DFT results

TaAs (space group I41md) by r2SCAN+SOC -> bulk modulus 186 GPa
Fe2Si (space group P63/mmc), at 6 GPa by PBEsol -> density of states within about 0.2 eV of the Fermi level 1.026 states/eV per atom, spin polarisation near the Fermi level -34.46 %, largest spin moment on one atom 1.973 μB
AlB2-type LuB2 (space group P6/mmm, hexagonal) by r2SCAN -> density of states within about 0.2 eV of the Fermi level 0.260 states/eV per atom, mean Fermi velocity 7.289 10⁵ m/s
Ga2B4N3P3 (space group P3m1, trigonal) by LDA -> density of states within about 0.4 eV of the Fermi level 0.177 states/eV per atom
Ca2HgB2O6 (space group R-3m, rhombohedral) by PBE -> volume 13 Å³/atom
β-AgBiSe2, [11-20] axis strained uniaxially by +1.2% by PBEsol -> calculated band gap 0.0 eV; vs observed: unstrained AgBiSe2 (P-3m1): band gap 0.6 eV (at an unstated temperature)
BaSr3F8 (space group R-3m, rhombohedral), under biaxial strain of -1% in the (0001) plane by PBEsol -> strain normal to the (0001) plane 0.905 %
MgCd5Se3Te3 (space group P3m1) by PET-OMAD-S (machine-learned potential) (remark: without LO-TO splitting) -> top optical phonon 271 cm-1
MnFe7B4 (space group Cmm2, orthorhombic) by revPBE (remark: doubtful: it includes the strain energy of another functional's geometry) -> energy of formation -0.3 eV/atom
TiCo3Al2 (space group P-3m1, trigonal) by EAM (force field) (remark: without LO-TO splitting) -> top optical phonon 293 cm-1
Rh2Co4CuAl7 (space group Amm2, orthorhombic) by MACE-MPA-0 (machine-learned potential) -> shear modulus (Hill average) 89.50 GPa, Young's modulus (Hill average) 230.9 GPa, Poisson's ratio (Hill average) 0.290, longitudinal speed of sound in a polycrystal 6.752 km/s, transverse speed of sound in a polycrystal 3.673 km/s, elastic Debye temperature 526.9 K
WMoS6 (space group P21, monoclinic) by PBEsol -> mean electron mass 0.74 m_e
Ag2Cu7Sn3 (space group P3m1) by r2SCAN -> density of states within about 0.4 eV of the Fermi level 0.217 states/eV per atom
PdSb2 (space group Pa-3, cubic), [110] axis strained uniaxially by -3% by PBEsol -> density of states within about 0.4 eV of the Fermi level 0.331 states/eV per atom, energy relative to the unstrained cell 4.404 meV/atom, uniaxial stress, positive in tension -2.078 GPa
AgCuIn (space group I4mm, tetragonal), uniaxially strained by +1% along [001], zero transverse strain by PBE -> density of states within about 0.2 eV of the Fermi level 0.257 states/eV per atom, mean Fermi velocity 11.77 10⁵ m/s
FeNbO4 (space group Cmmm, orthorhombic) by PBEsol (remark: doubtful: the gap is so narrow that the bands may be inverted) -> hole mass (harmonic mean over directions) 0.918 m_e
Pb2HfSnO6 (space group Pmm2, orthorhombic) by r2SCAN -> volume 14 Å³/atom
ZrSi (space group Cmmm, orthorhombic) by r2SCAN -> density of states within about 0.2 eV of the Fermi level 0.420 states/eV per atom
CdZn3S3Se (space group Cm, monoclinic), under biaxial strain of +0.8% in the (001) plane by PBE -> longest distance from Se to its first shell of neighbours 2.511 Å, strain normal to the (001) plane -0.790 %
spinel MgRh2O4 (space group Fd-3m), +2% biaxial strain in the (111) plane, other dimensions held by PBEsol (remark: doubtful) -> energy relative to the unstrained cell 10.24 meV/atom
CaBSiN (space group P4/nmm, tetragonal) by PBEsol -> density of states within about 0.2 eV of the Fermi level 0.191 states/eV per atom
CuAu-ordered Ga2AsSb (space group P-4m2) by r2SCAN (remark: without LO-TO splitting) -> top optical phonon 245 cm-1
Mn3AlC (space group Pm-3m, cubic), uniaxially strained by -2.4% along [110], zero transverse strain by PBE -> calculated band gap 0.0 eV
ZnO (space group P6422, hexagonal) by PBE -> lowest optical phonon at the zone centre (negative if imaginary) 48.82 cm⁻¹